Simulation summary

compound	symmetry	case	method	remark	result	observed
CuNiRh	P3m1, trigonal	-	MACE-MPA-0 (machine-learned potential)	-	VRH shear modulus G 82.42 GPa; VRH Young's modulus 215.1 GPa; second-order elastic constant C11 306.7 GPa; second-order elastic constant C12 135.1 GPa; second-order elastic constant C13 107.9 GPa; second-order elastic constant C33 337.7 GPa	-
SnNb2S2Se4	P3m1, trigonal	-	HISS	-	calculated band gap 0.0 eV	-
NbRb3Se3Te	R3m, rhombohedral	-	LDA	-	CBM effective mass 1.19 mₑ	-
lutetium titanate	C2/m, monoclinic	-1.5% [001] uniaxial strain	PBEsol	without LO-TO splitting	highest optical phonon frequency at Γ 847 cm^-1	-
TaZrLaO6	P-31c, trigonal	-	r2SCAN	without LO-TO splitting	highest optical phonon frequency at Γ 739 cm^-1	-
KB2NbO6	R-3, rhombohedral	-	TASK	doubtful	hole effective mass (harmonic mean over directions) 3.674 mₑ	-
Rb2PdH6	Fm-3m	at 3 GPa	r2SCAN	-	cell volume per atom 15 Å³ per atom	-
Sn2AuCu3	P-3m1, trigonal	-	AM05	-	cell volume per atom 16 Å³ per atom	-
Pd4Ru3CoSi4	I-42m, tetragonal	-	HSE06	doubtful	enthalpy of formation -0.5 eV/atom	-
TaNaSe2	P-6m2, hexagonal	-	HSE06	-	calculated band gap 0.8 eV	-
Hg2Zn2SSeTe2	Fmm2, orthorhombic	-	PBEsol	-	bulk elastic modulus 53 GPa	-
Ca2SrSSe2	Immm, orthorhombic	-	PBEsol	-	cell volume per atom 26 Å³ per atom	-
AgFeCa2O6	R-3, rhombohedral	-	PBEsol	-	total magnetic moment per atom 0.3 Bohr magnetons per atom	-
In5P4Sb	Cm, monoclinic	-	N12	doubtful: the gap is so narrow that the bands may be inverted	CBM effective mass 0.04 mₑ	-
Al6InN7	R3m, rhombohedral	+1% strain along the [0001] axis, no transverse cell relaxation	PBEsol	doubtful	static relative permittivity 9	-
antifluorite magnesium silicide	-	+1.5% biaxial strain parallel to (110)	B3LYP	-	calculated band gap 1.1 eV	unstrained Mg2Si (Fm-3m): band gap = 0.77 eV (extrapolated to 0 K)
Zr4S7Te	R3m, rhombohedral	-	HSE06	-	calculated band gap 0.8 eV	-
α-germanium monotelluride	-	+1% [11-20] uniaxial strain	r2SCAN	-	cell volume per atom 28 Å³ per atom	unstrained GeTe (Fm-3m): volume = 26.81 Å³/atom (diffraction)
Ta4CuGa	I422	-	PBEsol	-	intrinsic resistivity at 300 K 57 μΩ-cm	-
Hg2Cd3S5	R3m, rhombohedral	-3% [0001] uniaxial strain	Stillinger-Weber (force field)	-	strain energy 6.929 meV atom⁻¹; tension-positive uniaxial stress -2.931 GPa	-
TaTl2CsO4	Cm, monoclinic	-	SevenNet-l3i5 (machine-learned potential)	without LO-TO splitting	highest optical phonon frequency at Γ 811 cm^-1	-
HfAlNaO4	I-4, tetragonal	-	MACE-MPA-0 (machine-learned potential)	-	VRH shear modulus G 22.72 GPa; VRH Young's modulus 57.95 GPa; second-order elastic constant C11 67.99 GPa; second-order elastic constant C12 24.33 GPa; second-order elastic constant C13 34.13 GPa; second-order elastic constant C33 66.61 GPa	-
Al5Ir4Mo	P4/mmm, tetragonal	-	LDA	-	calculated band gap 0.0 eV	-
HgAg2GeS4	I-4, tetragonal	-	SCAN	doubtful: it includes the strain energy of another functional's geometry	enthalpy of formation -0.3 eV/atom	-
AgGeSiAs3	P1, triclinic	-	r2SCAN	-	calculated band gap 0.0 eV	-
Ge2Te3Se	Cm, monoclinic	-	r2SCAN+D3(BJ)	-	electronic density of states near the Fermi level (within about 0.4 eV) 0.250 states/eV per atom; frequency of the highest optical mode at Γ in the computed cell 285.3 cm^-1	-
Ti2TaPb	P4/mmm	-	r2SCAN	-	second-order elastic constant C13 88.24 GPa; second-order elastic constant C33 201.6 GPa; second-order elastic constant C44 78.13 GPa; Poisson's ratio from the Hill-averaged bulk and shear moduli 0.297; polycrystalline longitudinal sound velocity 4.449 km/s; transverse wave speed cT in a polycrystalline solid 2.389 km/s	-
SnIn2BeAs2P2	C2, monoclinic	at 3 GPa	PBEsol	-	minimum optical phonon frequency ω_min at the Γ point (imaginary modes negative) 63.38 cm^-1	-
HfSnGe2O7	C2, monoclinic	-	r2SCAN	-	Ge–neighbour distance averaged over the 4 closest atoms 1.754 Å	-
Sn2Pt2S6TeSe	Cm	-	vdW-DF2	-	calculated band gap 0.3 eV	-
Y4Ca2SO7	R3m, rhombohedral	-	HSE06	-	calculated minimum direct band gap 4.804 eV	-
BeMgCsCl5	P1, triclinic	-	PBEsol	doubtful	hole effective mass (harmonic mean over directions) 2.470 mₑ	-